| Compound | Space group | System | Method | Remark | ΔEf [eV per atom] | measured |
|---|---|---|---|---|---|---|
| Ti4Se3S | C2 | - | SCAN+rVV10 | - | -1.36 | - |
| Al3B3Sb4As2 | P3m1 | - | AM05+SOC | doubtful: it includes the strain energy of another functional's geometry | 0.27 | - |
| η-AuSn4 | Ccce | orthorhombic Ccce starting geometry | PBEsol | - | -0.13 | AuSn4 (Aea2): formation enthalpy -39.5 kJ/mol (by solution calorimetry) |
| Ti4FeC2N3 | R3m | - | PBEsol | - | -1.17 | - |
| SiCN2 | Pmn21 | - | HSE06+D3(BJ) | doubtful: it includes the strain energy of another functional's geometry | -0.13 | - |
| AlB3N2P2 | Pmm2 | - | PBEsol | - | -0.37 | - |
| CsHBr2 | I4/mcm | - | RPA@r2SCAN | - | -1.24 | - |
| TaV3Cu2 | P-1 | - | r2SCAN | - | 0.06 | - |
| SnGe6Se3Te4 | R3m | - | TM | doubtful: it includes the strain energy of another functional's geometry | -0.14 | - |
| NbMo5N3 | P3m1 | - | r2SCAN+SOC | - | -0.39 | - |
| Sn2Cd3SeTe4 | I4mm | - | r2SCAN | - | -0.38 | - |
| Ru3Te2 | R32 | - | LDA | - | 0.54 | - |
| MnNi2Bi | P4/mmm | - | SOGGA11 | doubtful: it includes the strain energy of another functional's geometry | 0.02 | - |
| Heusler CeAu2In | - | - | optPBE-vdW | - | -0.66 | - |
| Ru2Cu3PtAl6 | P4/mmm | - | BLYP | doubtful: it includes the strain energy of another functional's geometry | -0.51 | - |
| Ag3Ge | Pm-3m | - | HSE06 | - | 0.12 | - |
| LaZnAl2Ge | I4mm | - | optB86b-vdW | doubtful: it includes the strain energy of another functional's geometry | -0.48 | - |
| TlInCdGeTe4 | I222 | - | PET-MAD-S 1.6 (machine-learned potential) | - | -0.31 | - |
| Cs3RbF4 | Im-3m | - | PET-MAD-S 1.6 (machine-learned potential) | - | -2.81 | - |
| LaFeGa5 | P4/mmm | - | HSE06 | not the ground state; doubtful: it includes the strain energy of another functional's geometry | -0.17 | - |
| Rh5MgAl4 | P4/mmm | - | HSE06 | doubtful: it includes the strain energy of another functional's geometry | -1.27 | - |
| Ag3Rh3Co6Al4 | Cm | - | PBEsol | - | -0.14 | - |
| Pb3Hg2S4Te | Imm2 | - | r2SCAN | - | -0.29 | - |
| Hf3TeS5 | P31m | - | rev-vdW-DF2 | - | -1.56 | - |
| Sn3CdS2Se2 | R-3m | - | r2SCAN | - | -0.46 | - |
| Cr2TaNbC4 | R3m | R3m ordering, 30% unlike pairs | r2SCAN | - | -0.32 | - |
| Cd6MnTe7 | R3m | - | MACE-MPA-0 (machine-learned potential) | - | -0.44 | - |
| Cd2ZnTe3 | Immm | - | OFR2 | doubtful: it includes the strain energy of another functional's geometry | -0.28 | - |
| Nb2Co5NiAl4 | I4/mmm | - | OFR2 | - | -0.46 | - |
| Ca8Mg6AlCd | Cmmm | - | SevenNet-l3i5 (machine-learned potential) | - | -0.13 | - |
| Ag2CuIn | P3m1 | - | WC | - | 0.13 | - |
| Mg3PbH2 | Cmcm | - | PBEsol | - | -0.14 | - |